With GW (G0W0 from PBE), we obtain for zinc-blende AlP (space group F-43m) (+1.2% uniaxial strain along [110]) a calculated lowest direct bandgap of 3.849 eV. Experimentally, unstrained AlP (F-43m) has a smallest direct gap of 3.62 eV.
With DFT-PBEsol, we obtain for ZrHfO4 (space group No. 166) a ΔH_f of -3.51 eV per atom.
Calculations on Ta2MoN3 (space group No. 174) with MACE-MPA-0 (machine-learned potential) yield an atomic volume of 11.0 A^3/atom.
Calculations on Sr2ZrRuO6 (space group No. 123) with AM05 (remark: not the ground state) yield an average DOS within approximately ±0.2 eV of the Fermi level of 0.468 states/eV per atom.
With MACE-MPA-0 (machine-learned potential), we obtain for a 2D sheet of ZnSiSe3 (remark: without LO-TO splitting) a highest phonon wavenumber at q = 0 (without LO–TO splitting) of 346 cm-1.
With DFT-PBEsol, we obtain for CdZn3Te4 (space group P3m1) (+2.4% biaxial strain in the (0001) plane) (remark: without LO-TO splitting) a highest phonon wavenumber at q = 0 (without LO–TO splitting) of 189 cm-1.
With DFT-PBE, we obtain for Mo6GaAs (space group No. 200) (+1% biaxial strain in the (001) plane) a ΔE vs. the undeformed cell of 3.937 meV/atom and an average in-plane stress (σ_xx + σ_yy)/2 (tensile > 0) of 4.336 GPa.
With DFT-PBE, we obtain for Sc2CoMoO6 (space group No. 12) (remark: doubtful) an average DOS within approximately ±0.2 eV of the Fermi level of 0.428 states/eV per atom, a spin polarisation near the Fermi level of -99.79 % and a maximum local spin moment of 2.171 μB.
Calculations on ScBiO3 (space group No. 194) with DFT-PBE yield an atomic volume of 15.8 A^3/atom. Experiment gives ScBiO3 (C2) a volume of 13.73 Å³/atom (diffraction).
With PW91, we obtain for a 2D sheet of TaSnSe4 a calculated E_g of 0.00 eV.
Calculations on TiSiO4 (space group No. 65) with MS2 yield a calculated lowest direct bandgap of 1.494 eV.
Calculations on TiSi2O6 (space group No. 5) with MACE-MPA-0 (machine-learned potential) yield an atomic volume of 15.2 A^3/atom.